Relaxed structures from a DFT study of Ni on Bi's site in Bi2Te3 (R-3m)

They can include metastable forms and reference structures, such as a clean host or a free molecule. Learned potentials proposed many of the starting structures, and made any amorphous part.

A periodic cell (Bi37NiTe57, charge +1), relaxed in r2SCAN+rVV10:
95
Lattice="-4.3949 10.1496 -10.4599 -15.3822 3.8061 0 -4.3949 12.687 10.4599" pbc="T T T"
Bi -17.598 12.689 -8.441
Bi -13.205 12.692 -8.449
Bi -8.803 12.682 -8.442
Te -4.394 7.602 -6.75
Te -15.377 11.411 -6.755
Te -10.988 11.41 -6.753
Te -13.159 15.242 -6.769
Te -8.78 15.228 -6.763
Te -6.592 11.42 -6.744
Te -17.577 15.233 -6.749
Te -17.568 10.144 -3.764
Te -4.394 10.165 -3.77
Te -6.594 13.99 -3.75
Te -13.161 17.776 -3.775
Te -10.98 6.354 -3.741
Te -6.582 6.356 -3.736
Te -13.161 10.155 -3.741
Te -8.779 10.168 -3.736
Te -15.346 13.966 -3.749
Te -10.959 13.975 -3.714
Te -17.566 17.778 -3.747
Te -8.795 17.792 -3.731
Bi -4.371 5.089 -2.052
Bi -15.347 8.882 -2.054
Bi -6.572 8.898 -2.057
Bi -17.55 12.682 -2.103
Bi -8.795 12.724 -2.086
Bi -19.773 16.521 -2.079
Bi -15.366 16.506 -2.069
Bi -13.163 5.087 -2.045
Bi -8.775 5.089 -2.034
Bi -10.965 8.884 -2.032
Bi -13.171 12.672 -2.009
Bi -10.951 16.536 -1.991
Bi -6.58 16.534 -2.028
Bi -17.575 20.33 -2.044
Bi -13.156 20.338 -2.027
Bi -8.764 20.332 -2.038
Te -15.376 11.407 -0.055
Te -15.386 3.831 0
Te -10.982 3.817 -0.009
Te -6.575 3.835 -0.011
Te -2.194 3.823 -0.02
Te -13.182 7.615 -0.023
Te -8.773 7.62 -0.02
Te -10.957 11.423 -0.012
Te -13.189 15.217 -0.014
Te -8.787 15.207 -0.002
Te -19.781 19.038 -0.04
Te -15.399 19.033 -0.026
Te -10.988 19.033 0.004
Te -21.985 22.844 -0.008
Te -17.584 22.843 -0.019
Te -13.194 22.836 -0.008
Te -4.388 7.905 0.129
Te -17.794 15.091 0.097
Te -6.309 11.253 0.16
Ni -4.38 10.152 1.619
Bi -10.997 6.349 2.014
Bi -15.402 6.362 2.022
Bi -6.576 6.353 1.968
Bi -13.201 10.146 2.008
Bi -17.632 10.166 1.97
Bi -8.777 10.159 1.981
Bi -11.02 13.945 2.034
Bi -6.599 13.893 1.977
Bi -15.416 13.963 1.972
Bi -17.597 17.733 1.956
Bi -8.793 17.739 2.024
Bi -13.203 17.757 2.018
Bi -19.804 21.548 2.019
Bi -15.415 21.553 2.021
Bi -11.003 21.572 2.024
Te -6.166 9.12 3.325
Te -17.996 12.926 3.286
Te -19.773 15.993 3.286
Te -15.406 8.932 3.698
Te -10.965 8.89 3.695
Te -13.226 12.671 3.713
Te -8.785 12.678 3.703
Te -6.573 16.442 3.71
Te -15.41 16.473 3.683
Te -11.001 16.492 3.718
Te -17.608 20.254 3.704
Te -13.196 20.29 3.71
Te -10.972 11.448 6.724
Te -6.591 11.449 6.718
Te -15.406 11.457 6.723
Te -17.587 15.234 6.716
Te -13.186 15.24 6.726
Te -19.777 19.005 6.702
Te -8.795 15.279 6.752
Bi -15.372 13.985 8.429
Bi -10.993 13.964 8.442
Bi -6.562 13.973 8.435

A periodic cell (Bi19NiTe30, charge +1), relaxed in r2SCAN+rVV10 with forces of up to 0.15 eV/Å left:
50
Lattice="-10.9873 3.8061 0 -2.1975 6.3435 -10.4599 -2.1975 -8.8809 -10.4599" pbc="T T T"
Te -4.399 -2.53 -20.9
Bi -8.748 -0.022 -18.916
Bi -13.168 0.031 -18.814
Te -6.588 -1.277 -17.134
Te -10.958 -1.244 -17.089
Te -13.193 2.559 -17.137
Te -13.172 -2.505 -14.256
Te -8.766 -2.486 -14.274
Te -4.352 -2.475 -14.282
Te -6.564 1.312 -14.253
Te -10.91 1.306 -14.202
Te -13.153 5.099 -14.227
Te -8.79 5.09 -14.207
Bi -8.792 0.024 -12.551
Bi -10.979 -3.79 -12.493
Bi -6.563 -3.785 -12.543
Bi -13.173 -0.008 -12.534
Bi -4.384 0.008 -12.473
Bi -6.542 3.798 -12.507
Bi -10.944 3.898 -12.483
Bi -13.196 7.626 -12.507
Te -8.781 -5.064 -10.474
Te -4.407 -5.101 -10.538
Te -10.972 -1.26 -10.483
Te -4.397 2.527 -10.417
Te -8.762 2.557 -10.397
Te -10.991 6.328 -10.4
Te -6.594 6.353 -10.406
Te -6.261 -1.453 -10.228
Te -2.52 -1.428 -10.191
Ni -4.398 -2.403 -8.636
Bi -2.213 -6.33 -8.489
Bi -8.728 -2.496 -8.413
Bi -6.621 1.247 -8.371
Bi -2.196 1.244 -8.366
Bi -11.046 1.295 -8.422
Bi -4.38 5.049 -8.344
Bi -8.785 5.062 -8.336
Te -2.659 -3.56 -7.1
Te -6.14 -3.528 -7.105
Te -4.416 -0.442 -6.908
Te -8.86 -0.042 -6.627
Te -6.587 3.739 -6.606
Te -11.016 3.755 -6.615
Te -2.199 3.767 -6.616
Te -2.168 -1.318 -3.83
Te -4.379 2.532 -3.818
Te -8.768 2.567 -3.774
Bi -6.581 1.326 -1.993
Bi -2.19 1.296 -2.02

A periodic cell (Bi19NiTe30, charge -2, atomic moments summing to 0.9 μB), relaxed in r2SCAN+rVV10 with forces of up to 0.18 eV/Å left:
50
Lattice="-10.9873 3.8061 0 -2.1975 6.3435 -10.4599 -2.1975 -8.8809 -10.4599" pbc="T T T"
Bi -8.752 0.071 -18.858
Bi -13.194 0 -18.85
Te -10.984 -1.286 -17.138
Te -6.594 -1.275 -17.121
Te -13.196 2.525 -17.128
Te -4.363 -2.478 -14.259
Te -10.879 1.332 -14.26
Te -6.562 1.339 -14.263
Te -13.154 -2.474 -14.243
Te -8.743 -2.477 -14.241
Te -13.191 5.144 -14.229
Te -8.812 5.099 -14.232
Bi -10.972 -3.775 -12.505
Bi -6.56 -3.789 -12.482
Bi -13.144 0.028 -12.5
Bi -8.737 0.037 -12.513
Bi -4.408 0.021 -12.494
Bi -6.643 3.856 -12.495
Bi -13.206 7.654 -12.493
Bi -11.085 3.778 -12.397
Te -13.183 -5.055 -10.461
Te -8.784 -5.07 -10.462
Te -10.961 -1.25 -10.482
Te -8.798 2.566 -10.468
Te -6.576 6.356 -10.467
Te -2.264 -1.266 -10.414
Te -4.407 2.55 -10.445
Te -10.987 6.362 -10.449
Te -4.375 -4.801 -10.333
Te -6.409 -1.381 -10.337
Bi -2.211 -6.271 -8.416
Bi -8.73 -2.569 -8.391
Ni -4.53 -2.609 -8.428
Bi -6.605 1.165 -8.393
Bi -2.266 1.201 -8.392
Bi -11.083 1.263 -8.399
Bi -8.79 5.063 -8.39
Bi -4.396 5.063 -8.385
Te -4.442 -0.389 -6.959
Te -2.514 -3.668 -6.949
Te -6.437 -3.757 -6.841
Te -6.6 3.748 -6.653
Te -8.841 -0.055 -6.648
Te -11.027 3.765 -6.65
Te -2.228 3.751 -6.65
Te -2.192 -1.169 -3.761
Te -8.773 2.583 -3.791
Te -4.363 2.564 -3.804
Bi -6.607 1.247 -2.051
Bi -2.196 1.341 -2.024

A periodic cell (Bi19NiTe30, charge +1), relaxed in HSE06:
50
Lattice="-10.9873 3.8061 0 -2.1975 6.3435 -10.4599 -2.1975 -8.8809 -10.4599" pbc="T T T"
Te -4.408 -2.517 -20.891
Bi -8.747 -0.019 -18.904
Bi -13.179 0.017 -18.81
Te -13.194 2.536 -17.157
Te -6.594 -1.293 -17.142
Te -10.962 -1.245 -17.123
Te -4.353 -2.486 -14.26
Te -13.187 -2.506 -14.2
Te -8.761 -2.488 -14.226
Te -6.58 1.333 -14.193
Te -13.159 5.126 -14.169
Te -8.833 5.076 -14.151
Te -10.944 1.299 -14.145
Bi -10.981 -3.796 -12.482
Bi -6.569 -3.771 -12.529
Bi -13.186 -0.002 -12.519
Bi -8.816 0.031 -12.537
Bi -4.396 0.009 -12.487
Bi -6.593 3.816 -12.457
Bi -10.969 3.887 -12.463
Bi -13.18 7.641 -12.457
Te -8.778 -5.08 -10.47
Te -10.975 -1.265 -10.471
Te -4.4 -4.882 -10.356
Te -4.409 2.523 -10.431
Te -8.792 2.558 -10.411
Te -10.997 6.333 -10.411
Te -6.597 6.354 -10.411
Te -6.305 -1.451 -10.267
Te -2.477 -1.398 -10.243
Ni -4.395 -2.55 -8.784
Bi -2.223 -6.338 -8.459
Bi -8.752 -2.514 -8.428
Bi -6.634 1.214 -8.408
Bi -2.196 1.231 -8.402
Bi -11.046 1.292 -8.434
Bi -4.389 5.04 -8.346
Bi -8.781 5.062 -8.331
Te -6.162 -3.571 -7.166
Te -2.648 -3.579 -7.136
Te -4.422 -0.52 -7.095
Te -8.87 -0.049 -6.681
Te -11.021 3.754 -6.656
Te -6.595 3.713 -6.642
Te -2.212 3.75 -6.646
Te -4.38 2.549 -3.757
Te -2.179 -1.227 -3.72
Te -8.769 2.566 -3.738
Bi -6.59 1.313 -1.991
Bi -2.202 1.276 -2.024

A periodic cell (Bi19NiTe30, charge +1), relaxed in HSE06:
50
Lattice="-10.9873 3.8061 0 -2.1975 6.3435 -10.4599 -2.1975 -8.8809 -10.4599" pbc="T T T"
Te -4.406 -2.532 -20.906
Bi -8.727 -0.024 -18.915
Bi -13.168 0.015 -18.813
Te -6.58 -1.283 -17.152
Te -13.182 2.539 -17.164
Te -10.951 -1.255 -17.133
Te -4.36 -2.492 -14.258
Te -13.173 -2.522 -14.242
Te -8.762 -2.504 -14.233
Te -10.942 1.289 -14.175
Te -6.578 1.312 -14.215
Te -13.168 5.111 -14.193
Te -8.829 5.092 -14.168
Bi -8.812 0.019 -12.551
Bi -10.988 -3.805 -12.485
Bi -6.562 -3.796 -12.528
Bi -13.183 -0.031 -12.547
Bi -4.392 0.003 -12.489
Bi -6.599 3.805 -12.479
Bi -10.987 3.869 -12.452
Bi -13.215 7.623 -12.479
Te -8.782 -5.069 -10.465
Te -10.971 -1.263 -10.476
Te -4.39 -4.971 -10.43
Te -4.426 2.522 -10.425
Te -8.784 2.552 -10.417
Te -11.031 6.319 -10.418
Te -6.607 6.358 -10.415
Te -6.322 -1.41 -10.285
Te -2.4 -1.363 -10.286
Ni -4.386 -2.511 -8.752
Bi -2.206 -6.337 -8.487
Bi -8.716 -2.505 -8.407
Bi -6.611 1.22 -8.353
Bi -2.236 1.216 -8.367
Bi -11.045 1.291 -8.442
Bi -8.791 5.053 -8.351
Bi -4.378 5.041 -8.349
Te -6.199 -3.583 -7.078
Te -2.592 -3.608 -7.09
Te -4.458 -0.356 -6.886
Te -8.862 -0.047 -6.655
Te -11.03 3.753 -6.659
Te -6.601 3.751 -6.634
Te -2.204 3.765 -6.648
Te -4.4 2.54 -3.773
Te -2.211 -1.228 -3.746
Te -8.789 2.558 -3.739
Bi -6.6 1.318 -1.984
Bi -2.192 1.313 -2.022

A periodic cell (Bi19NiTe30, net moment 1 μB), relaxed in HSE06:
50
Lattice="-10.9873 3.8061 0 -2.1975 6.3435 -10.4599 -2.1975 -8.8809 -10.4599" pbc="T T T"
Bi -13.184 0.007 -18.823
Bi -8.778 0.023 -18.839
Te -10.989 -1.287 -17.127
Te -6.592 -1.291 -17.13
Te -13.205 2.521 -17.143
Te -13.163 -2.508 -14.205
Te -8.753 -2.496 -14.228
Te -4.35 -2.486 -14.239
Te -10.943 1.295 -14.192
Te -6.576 1.33 -14.221
Te -13.182 5.135 -14.182
Te -8.785 5.123 -14.213
Bi -8.815 0.041 -12.561
Bi -10.972 -3.798 -12.476
Bi -6.569 -3.777 -12.51
Bi -13.164 -0.003 -12.492
Bi -4.392 0.023 -12.484
Bi -6.622 3.845 -12.478
Bi -13.176 7.642 -12.454
Bi -11.013 3.854 -12.427
Te -8.777 -5.076 -10.453
Te -10.969 -1.268 -10.475
Te -2.211 -1.249 -10.463
Te -2.2 -8.857 -10.437
Te -4.412 2.537 -10.441
Te -8.781 2.552 -10.446
Te -6.589 6.344 -10.449
Te -10.979 6.351 -10.442
Te -4.394 -4.829 -10.301
Te -6.319 -1.435 -10.246
Ni -4.501 -2.615 -8.66
Bi -2.23 -6.321 -8.452
Bi -11.053 1.285 -8.458
Bi -8.745 -2.569 -8.378
Bi -6.621 1.189 -8.403
Bi -2.226 1.198 -8.443
Bi -4.398 5.049 -8.365
Bi -8.767 5.059 -8.372
Te -2.601 -3.596 -7.084
Te -4.432 -0.461 -7.028
Te -6.407 -3.746 -6.9
Te -8.856 -0.049 -6.678
Te -6.596 3.735 -6.65
Te -2.223 3.735 -6.677
Te -11.015 3.764 -6.692
Te -4.355 2.575 -3.772
Te -2.173 -1.205 -3.74
Te -8.769 2.572 -3.747
Bi -6.576 1.284 -2.031
Bi -2.192 1.261 -2.05

A periodic cell (Bi19NiTe30, charge -1, net moment 2 μB), relaxed in HSE06:
50
Lattice="-10.9873 3.8061 0 -2.1975 6.3435 -10.4599 -2.1975 -8.8809 -10.4599" pbc="T T T"
Bi -8.747 0.039 -18.885
Bi -13.19 -0.002 -18.839
Te -10.978 -1.275 -17.155
Te -6.594 -1.288 -17.152
Te -13.185 2.519 -17.159
Te -13.168 -2.505 -14.216
Te -8.752 -2.49 -14.212
Te -4.357 -2.486 -14.237
Te -10.936 1.291 -14.16
Te -6.581 1.321 -14.219
Te -13.175 5.122 -14.193
Te -8.814 5.093 -14.201
Bi -10.976 -3.791 -12.489
Bi -6.564 -3.778 -12.491
Bi -13.162 -0.001 -12.498
Bi -8.761 0.016 -12.492
Bi -4.399 0.022 -12.495
Bi -6.626 3.838 -12.485
Bi -13.199 7.643 -12.474
Bi -11.027 3.824 -12.422
Te -2.201 -8.877 -10.457
Te -8.785 -5.077 -10.466
Te -10.977 -1.264 -10.479
Te -8.794 2.559 -10.453
Te -6.594 6.34 -10.453
Te -4.391 -4.873 -10.352
Te -6.423 -1.372 -10.367
Te -2.279 -1.287 -10.41
Te -4.411 2.535 -10.447
Te -10.988 6.353 -10.445
Ni -4.454 -2.589 -8.578
Bi -2.208 -6.295 -8.423
Bi -8.721 -2.556 -8.417
Bi -6.594 1.176 -8.399
Bi -2.254 1.189 -8.416
Bi -11.066 1.257 -8.425
Bi -4.394 5.049 -8.384
Bi -8.791 5.055 -8.387
Te -6.362 -3.709 -6.953
Te -2.478 -3.682 -6.977
Te -4.425 -0.353 -6.957
Te -8.839 -0.055 -6.689
Te -6.604 3.739 -6.675
Te -11.026 3.754 -6.684
Te -2.224 3.751 -6.677
Te -8.778 2.572 -3.757
Te -4.366 2.568 -3.762
Te -2.187 -1.188 -3.731
Bi -6.595 1.271 -2.037
Bi -2.198 1.308 -2.024

A periodic cell (Bi19NiTe30, charge -2, net moment 1 μB), relaxed in HSE06:
50
Lattice="-10.9873 3.8061 0 -2.1975 6.3435 -10.4599 -2.1975 -8.8809 -10.4599" pbc="T T T"
Bi -13.186 -0.017 -18.908
Bi -8.752 0.06 -18.919
Te -10.99 -1.288 -17.192
Te -6.603 -1.274 -17.192
Te -13.196 2.53 -17.227
Te -13.162 -2.479 -14.272
Te -8.761 -2.475 -14.274
Te -4.371 -2.467 -14.282
Te -6.556 1.327 -14.282
Te -10.996 1.326 -14.224
Te -13.137 5.117 -14.22
Bi -13.143 0.026 -12.562
Bi -6.588 3.856 -12.556
Bi -10.972 -3.773 -12.549
Bi -6.562 -3.774 -12.535
Bi -8.702 0.005 -12.488
Bi -4.379 0.022 -12.533
Bi -13.213 7.652 -12.547
Bi -11.035 3.785 -12.426
Te -8.79 -5.052 -10.51
Te -4.414 -5.012 -10.498
Te -6.578 -1.251 -10.538
Te -10.991 -1.245 -10.533
Te -4.385 2.543 -10.481
Te -13.175 2.572 -10.502
Te -8.758 2.552 -10.48
Te -6.591 6.347 -10.499
Te -10.967 6.362 -10.474
Bi -8.721 -2.565 -8.466
Bi -2.192 -6.282 -8.442
Bi -11.026 1.232 -8.436
Bi -6.547 1.169 -8.401
Bi -2.252 1.156 -8.426
Bi -8.793 5.057 -8.45
Bi -4.385 5.056 -8.443
Ni -4.385 -2.653 -7.426
Te -6.58 -3.809 -6.788
Te -2.215 -3.819 -6.747
Te -8.797 -0.058 -6.715
Te -4.401 -0.147 -6.72
Te -11.008 3.74 -6.709
Te -6.593 3.749 -6.724
Te -2.212 3.77 -6.73
Te -6.566 -1.21 -3.797
Te -2.178 -1.209 -3.804
Te -8.768 2.588 -3.812
Te -4.362 2.596 -3.809
Bi -6.588 1.265 -2.09
Bi -2.197 1.413 -1.995
Te -10.98 3.821 -0.042

A periodic cell (Bi19NiTe30, charge -3), relaxed in HSE06 with forces of up to 0.16 eV/Å left:
50
Lattice="-10.9873 3.8061 0 -2.1975 6.3435 -10.4599 -2.1975 -8.8809 -10.4599" pbc="T T T"
Bi -13.231 -0.033 -18.855
Bi -8.793 0.099 -18.858
Te -11.018 -1.326 -17.175
Te -6.628 -1.262 -17.178
Te -13.258 2.548 -17.226
Te -13.195 -2.54 -14.261
Te -4.408 -2.477 -14.258
Te -6.619 1.316 -14.253
Te -8.804 -2.497 -14.248
Te -11.021 1.304 -14.217
Te -13.163 5.108 -14.198
Te -8.753 5.095 -14.197
Bi -11.013 -3.782 -12.513
Bi -6.597 -3.794 -12.527
Bi -13.175 0.001 -12.521
Bi -8.746 -0.002 -12.485
Bi -4.441 0.001 -12.508
Bi -10.973 3.796 -12.474
Bi -6.592 3.824 -12.463
Bi -13.217 7.615 -12.503
Te -2.248 -1.288 -10.572
Te -8.817 -5.064 -10.496
Te -4.453 -5.048 -10.519
Te -11.022 -1.259 -10.515
Te -6.624 -1.268 -10.547
Te -8.775 2.519 -10.46
Te -10.969 6.331 -10.45
Te -6.593 6.313 -10.467
Te -2.214 6.334 -10.47
Te -4.388 2.505 -10.427
Bi -2.236 -6.243 -8.462
Bi -8.732 -2.566 -8.366
Bi -6.524 1.108 -8.366
Bi -11.168 1.267 -8.365
Bi -8.789 5.03 -8.41
Bi -4.367 5.04 -8.374
Bi -2.28 1.034 -8.322
Ni -2.895 -1.634 -8.196
Te -6.634 -3.855 -6.754
Te -2.405 -3.726 -6.836
Te -4.374 -0.272 -6.687
Te -8.773 -0.084 -6.668
Te -6.592 3.704 -6.697
Te -10.985 3.731 -6.634
Te -2.205 3.833 -6.634
Te -2.185 -1.255 -3.753
Te -8.772 2.541 -3.754
Te -4.376 2.56 -3.78
Bi -6.598 1.264 -1.998
Bi -2.212 1.365 -1.989

A periodic cell (Bi19NiTe30, charge -1, net moment 2 μB), relaxed in DD-RSH-CAM:
50
Lattice="-10.9873 3.8061 0 -2.1975 6.3435 -10.4599 -2.1975 -8.8809 -10.4599" pbc="T T T"
Bi -8.761 0.03 -18.872
Bi -13.186 -0.001 -18.832
Te -10.983 -1.291 -17.124
Te -6.602 -1.289 -17.117
Te -13.193 2.519 -17.134
Te -13.161 -2.498 -14.25
Te -4.362 -2.483 -14.276
Te -6.566 1.331 -14.266
Te -8.754 -2.492 -14.249
Te -10.947 1.294 -14.21
Te -13.176 5.125 -14.228
Te -8.802 5.111 -14.231
Bi -10.977 -3.795 -12.504
Bi -6.563 -3.778 -12.503
Bi -13.167 0.006 -12.512
Bi -8.763 0.024 -12.52
Bi -4.397 0.016 -12.508
Bi -6.622 3.836 -12.495
Bi -13.193 7.643 -12.489
Bi -11.019 3.829 -12.447
Te -8.786 -5.072 -10.468
Te -10.978 -1.265 -10.485
Te -4.409 2.537 -10.45
Te -8.79 2.555 -10.457
Te -6.593 6.337 -10.458
Te -10.984 6.353 -10.452
Te -4.396 -4.906 -10.366
Te -6.467 -1.343 -10.389
Te -2.251 -1.272 -10.424
Ni -4.45 -2.588 -8.522
Bi -2.207 -6.304 -8.413
Bi -8.73 -2.56 -8.405
Bi -6.59 1.19 -8.384
Bi -2.254 1.191 -8.405
Bi -11.061 1.251 -8.41
Bi -8.789 5.054 -8.383
Bi -4.397 5.054 -8.377
Te -6.441 -3.765 -6.862
Te -2.407 -3.735 -6.878
Te -4.426 -0.283 -6.858
Te -8.831 -0.06 -6.658
Te -2.223 3.748 -6.657
Te -11.026 3.754 -6.656
Te -6.607 3.744 -6.643
Te -2.188 -1.197 -3.779
Te -8.769 2.575 -3.792
Te -4.364 2.577 -3.806
Bi -6.586 1.283 -2.046
Bi -2.196 1.3 -2.048
Te -0.003 0 -0.002

A periodic cell (Bi19NiTe30, charge -2, net moment 1 μB), relaxed in DD-RSH-CAM with forces of up to 0.12 eV/Å left:
50
Lattice="-10.9873 3.8061 0 -2.1975 6.3435 -10.4599 -2.1975 -8.8809 -10.4599" pbc="T T T"
Bi -13.184 -0.016 -18.899
Bi -8.754 0.051 -18.915
Te -10.989 -1.295 -17.166
Te -6.606 -1.283 -17.164
Te -13.198 2.524 -17.202
Te -13.16 -2.476 -14.301
Te -8.759 -2.471 -14.302
Te -4.366 -2.468 -14.311
Te -10.99 1.326 -14.253
Te -6.553 1.326 -14.312
Te -13.132 5.116 -14.248
Bi -10.972 -3.77 -12.56
Bi -13.144 0.028 -12.57
Bi -6.588 3.853 -12.565
Bi -13.209 7.65 -12.558
Bi -6.56 -3.769 -12.541
Bi -8.707 0.008 -12.502
Bi -4.378 0.02 -12.539
Bi -11.031 3.789 -12.437
Te -8.789 -5.053 -10.512
Te -4.41 -5 -10.496
Te -6.571 -1.253 -10.535
Te -10.986 -1.248 -10.532
Te -8.762 2.548 -10.477
Te -4.388 2.543 -10.484
Te -13.182 2.564 -10.497
Te -6.59 6.341 -10.502
Te -10.971 6.362 -10.477
Bi -8.72 -2.567 -8.458
Bi -2.194 -6.293 -8.44
Bi -11.03 1.225 -8.426
Bi -6.552 1.18 -8.396
Bi -2.252 1.168 -8.42
Bi -8.799 5.054 -8.438
Bi -4.387 5.055 -8.434
Ni -4.382 -2.635 -7.409
Te -6.597 -3.837 -6.759
Te -2.201 -3.847 -6.715
Te -8.795 -0.063 -6.686
Te -4.404 -0.086 -6.67
Te -11.017 3.734 -6.679
Te -6.601 3.749 -6.697
Te -2.209 3.77 -6.703
Te -6.57 -1.209 -3.824
Te -2.182 -1.202 -3.833
Te -8.765 2.591 -3.841
Te -4.358 2.603 -3.836
Bi -6.584 1.27 -2.101
Bi -2.192 1.41 -2.009
Te -10.98 3.816 -0.046

A periodic cell (Bi19NiTe30, charge -3), relaxed in DD-RSH-CAM:
50
Lattice="-10.9873 3.8061 0 -2.1975 6.3435 -10.4599 -2.1975 -8.8809 -10.4599" pbc="T T T"
Bi -8.819 0.083 -18.856
Bi -13.274 -0.011 -18.792
Te -6.64 -1.237 -17.158
Te -13.256 2.584 -17.195
Te -11.044 -1.332 -17.138
Te -13.207 -2.584 -14.337
Te -8.804 -2.497 -14.286
Te -4.391 -2.46 -14.28
Te -6.573 1.295 -14.266
Te -11 1.299 -14.232
Te -13.155 5.088 -14.212
Te -8.758 5.091 -14.216
Bi -11.028 -3.816 -12.555
Bi -13.17 -0.036 -12.562
Bi -6.606 -3.797 -12.529
Bi -8.725 -0.021 -12.488
Bi -4.411 -0.031 -12.483
Bi -10.955 3.804 -12.461
Bi -6.55 3.813 -12.478
Bi -13.215 7.599 -12.516
Te -13.176 2.397 -10.577
Te -8.829 -5.055 -10.506
Te -4.456 -5.04 -10.518
Te -10.999 -1.289 -10.528
Te -6.585 -1.268 -10.496
Te -10.986 6.332 -10.457
Te -6.604 6.319 -10.485
Te -8.741 2.51 -10.438
Te -4.386 2.514 -10.404
Bi -2.245 -6.24 -8.488
Bi -8.719 -2.599 -8.391
Bi -10.986 1.198 -8.364
Bi -8.803 5.036 -8.417
Ni -3.15 -1.485 -8.251
Bi -2.307 0.974 -8.342
Bi -6.492 1.15 -8.331
Bi -4.358 5.056 -8.326
Te -2.403 -3.685 -6.924
Te -6.595 -3.851 -6.746
Te -6.611 3.731 -6.653
Te -8.782 -0.096 -6.637
Te -10.981 3.696 -6.648
Te -4.429 -0.175 -6.507
Te -2.226 3.937 -6.538
Te -2.188 -1.27 -3.808
Te -8.776 2.531 -3.793
Te -4.39 2.59 -3.805
Bi -6.609 1.244 -1.986
Bi -2.218 1.376 -2.009
Te -0.031 -0.002 -0.015

A periodic cell (Bi19NiTe30, charge -3), relaxed in DD-RSH-CAM with forces of up to 0.17 eV/Å left:
50
Lattice="-10.9873 3.8061 0 -2.1975 6.3435 -10.4599 -2.1975 -8.8809 -10.4599" pbc="T T T"
Bi -13.179 -0.006 -18.864
Bi -8.738 0.079 -18.89
Te -13.162 2.52 -17.16
Te -6.606 -1.274 -17.136
Te -10.982 -1.242 -17.132
Te -13.177 -2.471 -14.254
Te -4.374 -2.469 -14.251
Te -6.552 1.313 -14.251
Te -8.765 -2.476 -14.238
Te -10.975 1.311 -14.225
Te -13.149 5.101 -14.219
Te -8.825 5.055 -14.213
Bi -10.983 -3.768 -12.528
Bi -6.569 -3.771 -12.49
Bi -13.144 0.041 -12.517
Bi -8.719 0.023 -12.458
Bi -4.376 0.014 -12.484
Bi -6.616 3.838 -12.515
Bi -13.209 7.645 -12.542
Bi -11.046 3.763 -12.412
Te -8.798 -5.067 -10.494
Te -10.979 -1.252 -10.493
Te -6.567 -1.265 -10.51
Te -10.999 6.352 -10.453
Te -6.604 6.35 -10.481
Te -4.394 -4.97 -10.441
Te -4.386 2.545 -10.445
Te -8.782 2.556 -10.445
Te -2.306 -1.307 -10.323
Bi -2.163 -6.297 -8.393
Bi -8.672 -2.562 -8.405
Bi -11.021 1.22 -8.369
Bi -6.532 1.186 -8.369
Bi -2.234 1.21 -8.372
Bi -8.8 5.063 -8.386
Bi -4.388 5.088 -8.406
Ni -4.143 -2.599 -8.243
Te -6.364 -3.718 -6.935
Te -2.248 -3.824 -6.752
Te -4.377 -0.214 -6.78
Te -8.777 -0.066 -6.651
Te -6.599 3.761 -6.673
Te -2.225 3.79 -6.685
Te -11.005 3.766 -6.649
Te -2.206 -1.183 -3.79
Te -8.773 2.566 -3.816
Te -4.368 2.568 -3.79
Bi -6.609 1.271 -2.079
Bi -2.195 1.369 -1.991
Te -10.983 3.805 -0.029

A periodic cell (Bi19NiTe30, charge +1), relaxed in DD-RSH-CAM:
50
Lattice="-10.9873 3.8061 0 -2.1975 6.3435 -10.4599 -2.1975 -8.8809 -10.4599" pbc="T T T"
Bi -8.709 0.019 -18.873
Bi -13.148 -0.013 -18.821
Te -10.936 -1.271 -17.11
Te -6.558 -1.276 -17.114
Te -13.143 2.517 -17.123
Te -13.197 -2.517 -14.269
Te -8.778 -2.514 -14.262
Te -4.39 -2.49 -14.301
Te -10.941 1.289 -14.252
Te -6.589 1.319 -14.268
Te -13.205 5.106 -14.251
Te -8.84 5.095 -14.204
Bi -13.179 -0.004 -12.585
Bi -8.778 -0.006 -12.559
Bi -11.009 -3.801 -12.505
Bi -6.577 -3.795 -12.522
Bi -4.427 0.016 -12.524
Bi -11.04 3.832 -12.471
Bi -6.645 3.821 -12.471
Bi -13.232 7.635 -12.487
Te -8.784 -5.066 -10.464
Te -10.984 -1.255 -10.497
Te -8.806 2.573 -10.46
Te -11.003 6.333 -10.455
Te -2.197 6.325 -10.462
Te -4.362 -4.91 -10.376
Te -6.43 -1.343 -10.363
Te -4.417 2.525 -10.439
Te -6.599 6.331 -10.444
Te -2.371 -1.325 -10.336
Ni -4.384 -2.526 -8.615
Bi -2.152 -6.313 -8.419
Bi -8.7 -2.517 -8.407
Bi -6.577 1.212 -8.36
Bi -2.24 1.201 -8.358
Bi -11.046 1.261 -8.414
Bi -8.772 5.04 -8.356
Bi -4.36 5.056 -8.355
Te -6.336 -3.691 -6.954
Te -2.412 -3.723 -6.915
Te -4.419 -0.281 -6.842
Te -8.83 -0.042 -6.638
Te -11.016 3.741 -6.633
Te -6.584 3.755 -6.624
Te -2.187 3.765 -6.626
Te -2.238 -1.191 -3.768
Te -8.8 2.554 -3.782
Te -4.408 2.564 -3.789
Bi -6.621 1.292 -2.005
Bi -2.234 1.326 -2.032
